Simulation summary

Calculations on Ni6Pd in #166 with MACE-MPA-0 (machine-learned potential) yield a C44 of 79.95 GPa, an isotropic Poisson ratio (VRH) of 0.311, a longitudinal wave velocity of the polycrystalline aggregate of 5.918 km s⁻¹, a transverse elastic wave velocity in the polycrystal of 3.101 km s⁻¹ and a Debye temperature from elastic wave velocities of 454.9 K.
Calculations on Ba2Pd3SiZn4 in #21 with r2SCAN yield a theoretical density of 7.042 g cm⁻³, a mean NN distance of 2.710 angstrom, a cell length a of 6.267 angstrom, a length of lattice vector b of 10.37 angstrom, a lattice parameter c of 6.412 angstrom and an average distance from the Si site to its 4 nearest neighbors of 2.520 angstrom.
With PBEsol, we obtain for Cs4Ag2AsBi in #38 an atomic volume of 38.8 Å3/atom.
With PET-MAD-S 1.6 (machine-learned potential), we obtain for InAuNb in #194 (using the NbAuAl cell parameters) an incompressibility of 220 GPa.
Calculations on Ti3HfSi4 in #47 (under uniaxial strain of -2% in the [100] direction) with r2SCAN yield a cell length a of 3.623 angstrom, a length of lattice vector b of 4.339 angstrom, a lattice parameter c of 7.682 angstrom, a theoretical density of 5.975 g cm⁻³, a mean NN distance of 2.621 angstrom and a d_min(Si–first shell) of 2.591 angstrom.
Calculations on NbTaBa4O9 in #158 with r2SCAN yield an enthalpy of formation of -3.15 eV per atom.
With r²SCAN-L, we obtain for B2SbAs in Cm (+3% uniaxial strain along [100]) a directionally averaged hole effective mass (harmonic mean) of 0.286 m₀, a strain-induced change in total energy of 10.12 meV/atom and a uniaxial stress (tension positive) of 6.790 GPa.
With PBEsol, we obtain for DyLi3 in #225 a theoretical density of 3.134 g cm⁻³, a mean NN distance of 3.160 angstrom, a cell length a of 7.297 angstrom and an average distance from the Li site to its 8 nearest neighbors of 3.160 angstrom.
Calculations on NbK3Se2Te2 in #42 with HISS yield a theoretical bandgap energy of 2.26 eV.
Calculations on Nb2Ta3V2C7 in #160 (under uniaxial strain of +0.8% in the [0001] direction) with PBEsol yield an atomic volume of 10.4 Å3/atom.
With HSE06, we obtain for Sn2Co4CuMn in #123 (biaxial ε∥ = +1.5%, (001) plane) (remark: doubtful: it relaxed to a cell whose proportions differ from the given one's by over 8%) a density of states N(E) averaged over approximately EF ± 0.4 eV of 0.306 states/eV per atom, a spin polarization P close to the Fermi level of -27.70 %, a largest on-site spin moment of 4.082 Bohr magnetons, a strain-induced change in total energy of 1.969 meV/atom and a mean in-plane stress (negative in compression) of 1.791 GPa.
With WC, we obtain for GaPt2Fe in #139 an enthalpy of formation of -0.39 eV per atom.
With r2SCAN, we obtain for PbV3C in #63 (using the V3GeC cell parameters) a density of states N(E) averaged over approximately EF ± 0.2 eV of 0.647 states/eV per atom.
Calculations on P (phosphorus) in #166 with PET-OMAD-S+D3(BJ) (machine-learned potential) yield an atomic volume of 19.3 Å3/atom. Measurements on P (Cmce) find a volume of 19.03 Å³/atom (293 K, diffraction).
Calculations on Ba2LaCoO6 in Fm-3m with r2SCAN yield a theoretical density of 6.448 g cm⁻³, a mean NN distance of 2.129 angstrom, a cell length a of 8.366 angstrom and an average distance from the Co site to its 6 nearest neighbors of 1.862 angstrom.
Calculations on GaIn2Se2S in #156 with rev-vdW-DF2 yield an enthalpy of formation of -0.53 eV per atom.
Calculations on Hf3Pt2NiAl3 in P-62m with MS-PBEl yield a density of states N(E) averaged over approximately EF ± 0.2 eV of 0.289 states/eV per atom.
Calculations on AgSi2AsP2 in #9 with r2SCAN yield a directionally averaged hole effective mass (harmonic mean) of 0.277 m₀.
With r2SCAN, we obtain for grumiplucite (Bi2HgS4) in #12 a cell length a of 14.49 angstrom, a length of lattice vector b of 4.075 angstrom, a lattice parameter c of 14.21 angstrom, a theoretical density of 6.750 g cm⁻³, a mean NN distance of 2.508 angstrom and an angle between the a and c axes of the conventional cell of 118.8 deg. In the lab, Bi2HgS4 (C2/m) shows a = 14.164, b = 4.053, c = 13.967 Å (X-ray diffraction, on the paper's own axes) and a density of 7 g/cm³ (grumiplucite, calculated from X-ray cell).
Calculations on Fe2SrBa3O9 in #164 with HSE06 (remark: doubtful) yield a directionally averaged hole effective mass (harmonic mean) of 1.902 m₀.
Calculations on PtTiS2Se2 in #164 (biaxial ε∥ = -1.5%, (11-20) plane) with B3LYP yield a theoretical bandgap energy of 0.55 eV.
Calculations on TiTa2HfO8 in #10 (7.5 GPa) with PBEsol (remark: doubtful) yield an atomic volume of 11.3 Å3/atom.
Calculations on InSc2YN in #123 (biaxial ε∥ = -1.5%, (100) plane) with OFR2 yield an atomic volume of 18.5 Å3/atom.
With PBEsol, we obtain for PbSi6CGe6 in Cm an atomic volume of 20.2 Å3/atom.
Calculations on CsCl-type AlPd (biaxial ε∥ = -0.8%, (001) plane) with r2SCAN (remark: doubtful: the k-mesh, or the interpolation on it, may be too coarse) yield an atomic volume of 14.2 Å3/atom.
With LDA, we obtain for K3NbO4 in I-42m (remark: doubtful: it includes the strain energy of another functional's geometry) an enthalpy of formation of -2.42 eV per atom.
Calculations on Fe5Hf in #216 with PBEsol yield an enthalpy of formation of -0.17 eV per atom.
Calculations on Zn4Pb3S7 in #8 with PET-OMAD-S (machine-learned potential) yield an enthalpy of formation of -0.57 eV per atom.
With PBEsol, we obtain for Ni2Au2Co in #107 (using the CoPd2Ni2 cell parameters) a density of states N(E) averaged over approximately EF ± 0.2 eV of 0.958 states/eV per atom, a spin polarization P close to the Fermi level of -57.21 % and a largest on-site spin moment of 1.714 Bohr magnetons.
With r²SCAN+D3(BJ), we obtain for BiIn4 in #164 (remark: doubtful: it includes the strain energy of another functional's geometry) an enthalpy of formation of 0.05 eV per atom.
Calculations on Mg5Hg2Se3Te4 in R3m with HSE06 yield a theoretical density of 4.865 g cm⁻³, a mean NN distance of 2.692 angstrom, a cell length a of 4.447 angstrom, a lattice parameter c of 75.94 angstrom and an average distance from the Hg site to its 4 nearest neighbors of 2.779 angstrom.
Calculations on Ni4Rh in #139 with r2SCAN yield a magnetic moment of 0.79 μB per atom.